First-principles data

With PBEsol, we obtain for the (101) surface of tetragonal BaFe2As2 (I4/mmm) (7.6 Å film) (remark: doubtful) a work function Φ of 3.21 eV. Measurements on BaFe2As2 (122-type iron arsenide, I4/mmm) find a work function of 1.8 eV ((001) face, photoemission spectroscopy).
Calculations on the (110) face of CuZnNi2 (Fm-3m, #225) (d_slab = 8.0 Å) with LDA yield a work function Φ of 5.10 eV.
Calculations on the (100) face of ordered Zr0.5Ti0.5Sn (Pmn2_1, #31) (d_slab = 8.5 Å) with PBEsol yield a work function Φ of 3.94 eV.
With PBEsol, we obtain for the (010) face of FeCo (Cmmm, #65) (d_slab = 11.9 Å) a work function Φ of 5.02 eV.